Calculated properties

Formula; Symmetry; Case; Functional; Remark; Result; lab value
CdZn₅Te₆; P1; neutral vacancy on the tellurium sublattice (V_Te) (site 1 of 6), 24-atom cell, from the pure elements; LDA; doubtful: it includes the strain energy of another functional's geometry; defect formation energy 3.38 eV; -
AuAg₃(0001) slab; P6₃/mmc; 11.8 Å film; LDA; doubtful; N(E) within ~0.2 eV of EF 0.373 states/eV per atom; -
Pt₂Ni₂SiGe₃; Pm; neutral vacancy on the platinum sublattice (V_Pt) (next to 4 Ge, 4 Ni and 2 Si), 32-atom cell, from the pure elements; r²SCAN+rVV10; doubtful: it includes the strain energy of another functional's geometry; defect formation energy 1.89 eV; -
antifluorite Mg₂Si; -; copper-for-magnesium substitution (Cu_Mg), 1 in 32; r2SCAN; doubtful; substitutional energy 1.18 eV; -
Ni₂GeSi(100) slab; P2₁; 4.7 Å film; PBE; -; WF 4.55 eV; -
Y₂SSe₂; P6̄m2; -; PBE; -; CBM effective mass 0.85 m₀; -
C49 ZrSi₂; -; -; PBE+rVV10L; -; N(E) within ~0.2 eV of EF 0.218 states/eV per atom; -
AsP; -; neutral As-on-P antisite (site 3 of 3) in a sheet, 36-atom cell, P-rich; PBEsol; -; defect formation energy -0.18 eV; -
GaAl₂As₂P(112̄0) slab; P3m1; 4.0 Å film; HSE06@PBE; -; theoretical band gap Eg 2.69 eV; -
In2GaN3; Imm2; -; PBEsol; -; "lattice parameter a 3.395 Å; unit-cell parameter b 10.24 Å; c 4.838 Å"; -
B₄C; Cm; -; PBEsol; -; formation energy -0.11 eV per atom; B4C (R-3m): formation enthalpy = -17.1 kcal/mol (298 K)
Ga4TeSeS2; Cm; sheet, 1 layer; MACE-MPA-0+D3(BJ) (machine-learned potential); -; formation energy -0.50 eV per atom; -
CoWP(001) slab; Pnma; 13.4 Å film; PBEsol; -; "⟨dNN⟩ 2.241 Å; geometric slab thickness excluding atomic radii 12.10 Å; shortest interatomic contact 2.145 Å"; -
CdZn₃Sn₂O₈; Imm2; neutral antisite cadmium on the tin sublattice (Cd_Sn), 28-atom cell; PBEsol; doubtful: the moment doesn't fit the electron count, so bands are partly filled on this k-mesh; "total spin moment ms of the cell 1.69 μ_B; max. atomic spin moment ms 0.284 μ_B"; -
epsilon-InSe; P6̄m2; two-dimensional structure, 2 layers; r2SCAN; -; theoretical band gap Eg 1.43 eV; InSe (P-6m2): optical gap = 2.84 eV (film, 1 layer, 300 K, photoluminescence)
Sn₂Si₉Ge; Fmm2; -; vdW-DF2; doubtful: it includes the strain energy of another functional's geometry; formation energy 0.25 eV per atom; -
FeNi₄; Immm; -; MEAM (force field); -; mean atomic volume 11.2 Å³ per atom; -
TaSi2; I4/mmm; (001) surface, 4.1 Å film; PBE; -; theoretical band gap Eg 0.00 eV; bulk TaSi2 (P6422): band gap = 0 eV (a metal, no gap)
VMoS2Te2; P-6m2; As substituting for S, 25% As; r2SCAN; -; "total spin moment ms of the cell 2.383 μ_B; max. atomic spin moment ms 1.280 μ_B"; -
Ba₂Se₃S; P1; -; PBE; -; mean atomic volume 33.0 Å³ per atom; -
PbHfO₃(001) slab; Pnma; 5.8 Å film; MACE-MPA-0 (machine-learned potential); doubtful; specific surface energy 0.63 J m⁻²; -
AuCu3-type LaPd₃(111) slab; -; 9.6 Å film; PBE; -; WF 3.45 eV; -
Zr₂Ga; I4/mcm; neutral antisite zirconium on the gallium sublattice (Zr_Ga), 24-atom cell; r2SCAN; -; N(E) within ~0.4 eV of EF 0.834 states/eV per atom; -
Hf₃Se₅S; -; tellurium-for-sulfur substitution (Te_S) in a sheet, 1 in 4; optB88-vdW; -; ionization potential 5.80 eV; -